Calculated properties

MACE-MPA-0 (machine-learned potential) gives MgSiSb2 (space group P4/mmm) (remark: doubtful: it relaxed to a cell whose proportions differ from the given one's by over 8%) a volume of 23.0 Å³ per atom.
PBE+U gives Rb3FeAs2O8 (space group C2/m) a volume of 16.4 Å³ per atom.
PET-MAD-S 1.6 (machine-learned potential) gives GaIn3N4 (space group P3m1) a volume of 14.5 Å³ per atom.
optB88-vdW gives Pb2Si4C3Ge3 (space group P3m1) (at 1.5 GPa) a volume of 18.4 Å³ per atom.
PBE+D3(BJ) gives GeC7 (space group P-6m2) a volume of 10.9 Å³ per atom.
GGA-PBE gives TiZn (space group R-3m) a volume of 16.0 Å³ per atom.
DFT-LDA predicts that Mg2MoN2Br (space group P-6m2) has a volume of 13.8 Å³ per atom.
PET-MAD-S 1.6 (machine-learned potential) predicts that GeSiN2O (space group Cm) (+1.5% uniaxial strain along [100]) has a volume of 12.9 Å³ per atom.
When CuAlO2 (R-3m) is measured, the volume is 10.04 Å³/atom (diffraction). PBEsol+U+D3 predicts that delafossite copper(I) aluminate (space group R-3m) has a volume of 9.9 Å³ per atom.
r²SCAN+D3(BJ)-ATM gives beta-indium monoselenide (-4.5% biaxial strain in the (0001) plane) a volume of 28.0 Å³ per atom.
GGA-PBEsol gives GeSi5N8 (space group I-4) (-2% biaxial strain in the (110) plane) a volume of 9.6 Å³ per atom.
r²SCAN predicts that W2Mo5 (space group C2/m) (at 7.5 GPa) has a volume of 15.4 Å³ per atom.